We ran DFT-PBEsol on ZrTeS5 (space group Amm2) and found that its volume is 29 Å³ per atom. We ran PET-OMat-S (machine-learned potential) on NaAgB$_2$Te$_4$ (space group I422) and found that its volume is 24 Å³ per atom. We ran optB88-vdW on InBi3Te3 (space group R3m) and found that its volume is 35 Å³ per atom. When ZrSiC$_2$ (space group P3m1) (-0.8% biaxial strain parallel to (0001)) is calculated with DFT-r2SCAN, the volume is 13 Å³ per atom. When Hf2CN (space group R-3m) is calculated with PET-OMat-S (machine-learned potential), the volume is 12 Å³ per atom. When cubic perovskite AgMgF$_3$ is calculated with DFT-PBEsol, the volume is 12 Å³ per atom. When TiSi$_3$O$_8$ (space group P$\bar{4}$m2) (P = 6 GPa) is calculated with DFT-PBEsol, the volume is 18 Å³ per atom. When GeSi2O6 (space group C2) (+2.4% uniaxial strain along [001]) is calculated with rigid-ion Morse (force field), the volume is 14 Å³ per atom. We ran CHGNet 0.3.0 (machine-learned potential) on Pb$_3$Zn$_3$Sb$_2$WO$_{14}$ (space group P321) and found that its volume is 16 Å³ per atom. When WMoN2 (space group Cc) (-2% biaxial strain in the (001) plane) is calculated with DFT-r2SCAN, the volume is 10 Å³ per atom. When Bi4O4Cl3Br (space group Amm2) (+1.5% biaxial strain in the (001) plane) is calculated with PBE+D3(BJ), the volume is 19 Å³ per atom. We ran DFT-PBE on O3-NaScO2 (space group R-3m) (+3% biaxial strain in the (0001) plane) and found that its volume is 13 Å³ per atom. Measurements on unstrained NaScO2 (R-3m) find a volume of 11.77 Å³/atom (diffraction).